First-principles data

Within G0W0 from r2SCAN (with r2SCAN's spin-orbit coupling added), RbAlS3 (space group Cc) is found to have a calculated lowest direct G₀W₀ quasiparticle gap including SOC of 4.89 eV and a smallest vertical gap minus band gap by single-shot GW including spin-orbit effects of 0.12 eV. Within Boltzmann equation in r2SCAN+rVV10, Cu2BeSnTe4 (space group I-4) is found to have a fraction of the phonon thermal conductivity carried by interband tunneling at 300 K (r2SCAN BTE) of 0.58 %, a κ_lat anisotropy (most conductive over least conductive direction) at T = 300 K in r2SCAN with a dispersion correction of 1.17, a lowest directional κ_L at 300 K (r2SCAN+vdW) of 8.34 W/(m·K), a mean relative phonon linewidth at 300 K (dispersion-corrected r2SCAN) of 1.0 % and a r2SCAN BTE lattice thermal conductivity at 300 K, averaged over x, y and z of 9.31 W/(m·K). GaSiTe (space group R-3m) was studied in an optimally tuned hybrid (PBE-based, with a spin-orbit correction), where its calculated difference between the minimum direct gap and the fundamental gap with the optimally tuned hybrid functional equals 0.47 eV. As measured, Nd2O3 (P-3m1) has a density of 7.24 g/cm³ (hexagonal, 298 K). Within r2SCAN+rVV10, A-type Nd2O3 is found to have a density of 7.30 g cm⁻³ and an energy above the convex hull of competing phases of -450 meV per atom. FeNi7 (space group Fm-3m) was studied in phonons alone in PBEsol, with the spins held in order, at 300 K, where its electron-phonon resistivity ρ_e-ph at T = 300 K equals 2.03 micro-ohm cm and its mean free path of conduction electrons at 300 K limited by lattice vibrations alone equals 66.4 nm. Experiment gives BaY2ZnO5 (Pnma) a volume of 13.81 Å³/atom (diffraction). Within r²SCAN, BaY2ZnO5 (space group I4/mcm) is found to have a volume of 13.6 Å³ per atom. CaFe2O4-type SrY2O4 was studied in strained cells' levels (r2SCAN, without spin-orbit coupling), where its conduction-band deformation potential equals 2.3 eV. Ag3GeO4 (space group P-43n) was studied in r²SCAN, where its formation enthalpy equals -0.76 eV atom⁻¹. NiPt3Si4 (space group P2_1/m) was studied in anisotropic Eliashberg theory in r2SCAN, where its r2SCAN superconducting critical temperature from the anisotropic Eliashberg equations equals 0.2 K. Within r²SCAN, BiZrO4 (space group P2/c) is found to have a formation enthalpy of -2.34 eV atom⁻¹. InAlSeS2 (space group Cc) was studied in r²SCAN, where its volume equals 26.0 Å³ per atom. Within Boltzmann equation in r2SCAN, ordered Ga0.25Al0.75P (space group P-43m) is found to have a fraction of the phonon thermal conductivity carried by interband tunneling at 300 K (r2SCAN BTE) of 1.00 %, a κ_ph anisotropy ratio (max/min, 300 K, r2SCAN-BTE) of 1.00, a lowest principal lattice thermal conductivity at 300 K from the phonon Boltzmann equation with r2SCAN force constants of 48.99 W/(m·K), a mean fractional phonon linewidth at T = 300 K from r²SCAN Boltzmann transport calculations of 0.40 % and an avg. lattice thermal conductivity (LTC) at 300 K with the r2SCAN meta-GGA of 48.99 W/(m·K). In experiments on Cr3C2 (Pnma), the density is 6.68 g/cm³ (288 to 298 K) and the cohesive energy is 5.59 eV per atom (from measured formation heat and elemental cohesive energies). Within r²SCAN, orthorhombic Cr3C2 is found to have a density of 6.71 g cm⁻³, an energy above the convex hull of competing phases of -4 meV per atom, a crystal binding energy relative to isolated atoms of 5.14 eV atom⁻¹ and a density of states at the Fermi level of 0.47 per eV per atom. TaNi4Al3 (space group R-3m) was studied in r²SCAN, where its modulus of rigidity equals 69 GPa and its Young's modulus (Y) equals 185 GPa. Within r²SCAN, CoPd3Bi8 (space group P2/m) is found to have an intraband plasma energy at the r2SCAN level of 4.21 eV, a r2SCAN resistivity of a square wire of width 8 nm at 300 K of 35.1 micro-ohm cm, a Ziman resistivity ρ_e-ph at T = 77 K (r²SCAN) of 5.64 micro-ohm cm, a Drude relaxation time at 300 K (r2SCAN) of 10.4 fs, a temperature coefficient of the phonon-limited resistivity at 300 K in r2SCAN of 0.344 % per K and a ratio of the largest to the smallest principal resistivity calculated with r2SCAN of 2.03. BaSr2Y2Cu2PtO10 (space group Cm) was studied in Boltzmann equation in r2SCAN+U (remark: without scattering by spins), where its lattice thermal conductivity anisotropy κ_max/κ_min at 300 K (r2SCAN+U) equals 1.49, its smallest eigenvalue of the κ_lat tensor (r2SCAN+U, T = 300 K) equals 1.74 W/(m·K) and its average lattice thermal conductivity at 300 K from the Boltzmann transport equation with r2SCAN+U equals 2.29 W/(m·K). Ca3Pd4Ge4 (space group Immm) was studied in r²SCAN, where its modulus of rigidity equals 43 GPa and its Young's modulus (Y) equals 113 GPa. RbTlSiS3 (space group C2/m) was studied in r2SCAN+rVV10, where its electron density-of-states effective mass equals 1.53 m₀, its m*_DOS,h equals 2.23 m₀, its minimum CB to CB+1 separation ΔE_min around the CBM equals 0.98 eV, its m*_e along the lightest axis equals 0.78 m₀, its maximum directional electron effective mass equals 2.40 m₀ and its energy separation between the CBM and the opposite-spin conduction band edge equals 0.00 eV. MoPt2-type VPt2 was studied in r²SCAN, where its √⟨v_F²⟩ equals 4.40 10⁵ m/s, its unscreened plasma frequency along a equals 5.49 eV, its b-axis plasma energy ħω_p equals 3.82 eV and its plasma energy along the c direction equals 3.11 eV. GaV2O6 (space group Cm) was studied in r2SCAN+U (remark: the magnetic order is undecided), where its largest local moment equals 0.69 μB, its spontaneous magnetization equals 0.10 T and its energy change from FM to the most stable non-FM ordering equals 0.0 meV per magnetic atom. Mn3CrSe6 (space group R-3) (temperature: 300) was studied in Boltzmann equation in r2SCAN (remark: without scattering by electrons or spins; metallic, and in good metals electrons carry most of the heat; the lattice part leaves out scattering by electrons, so may be too high), where its r2SCAN BTE lattice thermal conductivity at 300 K, averaged over x, y and z equals 2.11 W/(m·K), its lowest principal lattice thermal conductivity at 300 K from the phonon Boltzmann equation with r2SCAN force constants equals 1.19 W/(m·K) and its κ_ph anisotropy ratio (max/min, 300 K, r2SCAN-BTE) equals 2.16. Within HSE06+D3, PbS2 (space group P-3m1) is found to have a formation enthalpy of -0.01 eV atom⁻¹. Within HSE06, SnV3O9 (space group P-1) (temperature: 300) (remark: without scattering by spins) is found to have a lattice contribution to the thermal conductivity at 300 K, maximum over all directions (Boltzmann transport, HSE06) of 4.69 W/(m·K), a HSE06-BTE average κ_lat at 300 K with no isotope scattering of 3.70 W/(m·K), a κ_lat (a axis, 300 K, HSE06 BTE) of 3.64 W/(m·K), a lattice thermal conductivity along the b axis at 300 K from the Boltzmann transport equation with HSE06 of 4.56 W/(m·K) and a lattice thermal conductivity along the c axis at 300 K (BTE, HSE06) of 3.34 W/(m·K). Experimentally, Ga0.25Al0.75N (alloy, wurtzite, P63mc) has a band gap of 5.25 eV (film, 300 K, deep-UV photoluminescence). Within r²SCAN, ordered Ga0.25Al0.75N (space group Cm) is found to have a calculated bandgap of 4.10 eV.